With HSE, we obtain for TlBaMg3V3O12 (space group C2/c) (temperature: 300) a HSE06 κph(300 K) along the crystallographic c axis from the Peierls–Boltzmann equation of 1.55 W/mK.
With r2SCAN+rVV10, we obtain for TmAgTe2 (space group P-3m1) an enthalpy of formation of -1.05 eV/atom.
Calculations on L12 Cu3Zn with r2SCAN, Reuss's bound at 300 K yield a r2SCAN Reuss-averaged bulk modulus at 300 K of 138.3 GPa.
Calculations on a (110)-oriented surface of Cs2Rb4O (space group I4/mmm) with r²SCAN yield a work function of 1.95 eV.
With HSE, we obtain for germanium dioxide (space group I4/m) an average volume per atom of 10.2 Å³ per atom. When GeO2 (P42/mnm) is measured, the volume is 9.21 Å³/atom (diffraction).
With HSE, we obtain for ZrSe2S (space group P2_1/m) (carriers: both) a HSE06 minimum direct CB1–CB2 splitting near the CBM of 0.15 eV, a HSE06 minimum same-k energy spacing from the lowest conduction band to the next near the conduction band minimum (up to 5 eV) of 0.15 eV, a mh* in the lightest direction (HSE06) of 0.68 m0, a HSE06 hole effective mass along the heaviest direction of 6.72 m0, a HSE06 hole DOS mass of 3.90 m0 and an assured valence-band density of states effective mass at the HSE06 level of 3.90 m0.
Calculations on Cu9Zn2Si2 (space group I-43m) with r²SCAN yield a net spin moment of 0.00 μB/atom.
With r²SCAN, we obtain for Er10Pb4C3 (space group I4/mmm) (remark: 4f moments left out) a net spin moment of 0.00 μB/atom.